Calculated properties

Task: estimate the DFT-HSE06 result for BaSr2Cd3O6 (space group C2).
Answer: theoretical band gap 2.85 eV

Task: estimate the DFT (LDA) result for Al$_4$ZrGeO$_{10}$ (space group Amm2).
Answer: theoretical band gap 3.90 eV

Task: estimate the DFT-HSE06 result for Nb$_3$MoCu$_2$Al$_6$ (space group P3m1) (under +4.5% shear between [11$\bar{2}$0] and [0001]).
Answer: theoretical band gap 0.00 eV

Q: What does DFT-PBEsol give for a nanosheet of Ti$_2$MoS$_6$ (fixed W$_2$MoS$_6$ cell)?
A: The theoretical band gap is 0.00 eV.

Task: estimate the HSE06+D3(BJ) result for Sc$_2$Bi$_2$Sb$_2$Te$_9$ (space group Cm) (under 4 GPa).
Answer: theoretical band gap 0.69 eV

Task: estimate the sX-LDA result for RhBiSe (space group P2$_1$3) ((111) plane strained biaxially by +2%).
Answer: theoretical band gap 0.30 eV

Task: estimate the DFT-r2SCAN result for MnCo$_2$Pb (space group Fm$\bar{3}$m) (+0.75% [001] uniaxial strain).
Answer: theoretical band gap 0.00 eV

Q: What does sX-LDA give for VS2 (space group Pa-3) (spins parallel)?
A: The theoretical band gap is 2.30 eV.

Q: What does MS-B86bl give for C$_2$H$_4$P$_4$ (space group Cc)?
A: The theoretical band gap is 2.57 eV.

Q: What does DFT (LDA) give for Mg2PN3 (space group Cmc21) (+1.5% uniaxial strain along [001], other dimensions held)?
A: The theoretical band gap is 3.67 eV.
Experiment gives unstrained Mg2PN3 (Cmc21) an optical gap of 5.0 eV (at an unstated temperature, by diffuse reflectance spectroscopy).

Q: What does MN15-L give for cesium silver iridium chloride (Cs₂AgIrCl₆) (space group Fm3̄m, No. 225)?
A: The theoretical band gap is 1.60 eV.

Q: What does DFT (LDA) give for face-centered cubic gold ((111) plane strained biaxially by +0.75%)?
A: The theoretical band gap is 0.00 eV.
Experiment gives unstrained Au (Fm-3m) a band gap of 0 eV (a metal, no gap).